crystal, symmetry, system, functional, volume [Å³ per atom], observed
CoCu5Sn6, #164, uniaxially strained by +2% along [1-100], PET-OMat-S (machine-learned potential), 19, -
Ti4IrAg3, P4/mmm, -, MACE-MPA-0 (machine-learned potential), 17, -
AlAs4In6Sb3, #160, biaxially strained by -2% in the (0001) plane, GGA-PBE, 31, -
Lu2GaScO6, P4/mmm, at 10 GPa, GGA-PBE, 11, -
CaOsSe3, #140, -, GGA-PBE, 23, -
Cd4S2SeTe, #6, external pressure of 0.5 GPa, Stillinger-Weber (force field), 27, -
Pb2Sn2TeSSe2, P4/mmm, +0.75% biaxial strain in the (100) plane, r²SCAN, 29, -
RbYCdN2, P222, +2.4% biaxial strain in the (100) plane, PET-OMAD-S (machine-learned potential), 25, -
ScInGaAlN4, P1, P1 order with 56% unlike pairs, GGA-PBE, 13, -
CoAl3, P4/mmm, -, r²SCAN, 14, -
beta-hafnium molybdate, #15, biaxially strained by +1% in the (001) plane, SevenNet-0 (machine-learned potential), 14, -
tetragonal BaTiO3, P4mm, -, LAK, 13, volume = 12.85 Å³/atom (diffraction)